Simulation summary

Calculations on LuScNi2Sb2 [R3m] with GGA-PBEsol yield an elastic stiffness c33 of 196.1 GPa, an elastic stiffness c44 of 73.09 GPa, a Poisson's ratio (Voigt–Reuss–Hill average) of 0.239, a polycrystalline P-wave velocity of 4.910 km/s, a vt (polycrystal) of 2.876 km/s and an elastic-constant Debye temperature TD of 355.6 K.

Calculations on the (010) CoAuInBi surface [Pmn2_1] (film thickness 21.3 Å) with GGA-PBEsol yield a surface energy σ of 1.02 J/m^2.

With HSE, we obtain for BaSrRu2O6 [Amm2] a largest atomic spin magnetic moment of 1.169 Bohr magnetons.

With PBE0@PBE, we obtain for the (0001) facet of potassium phosphide (K3P) [P6_3/mmc] (film thickness 15.2 Å) a calculated direct band gap of 1.475 eV.

Calculations on the (110) surface of Heusler VMn2Al [Fm-3m] (8.1 Å film) with MACE-MPA-0 (machine-learned potential) yield a surface energy σ of 2.33 J/m^2.

With GGA-PBEsol, we obtain for HfSn2GeO8 [Pmmm] an orientationally averaged effective hole mass (harmonic average) of 1.739 mₑ.

With TPSS, we obtain for Ti3PdSi4 [Pm] (remark: doubtful: it includes the strain energy of another functional's geometry) a ΔHf of -0.61 eV per atom.

Calculations on kesterite CZTSe with GGA-PBEsol yield an atomic volume of 22.7 A^3/atom. When Cu2ZnSnSe4 (I-42m) is measured, the volume is 22.93 Å³/atom (diffraction).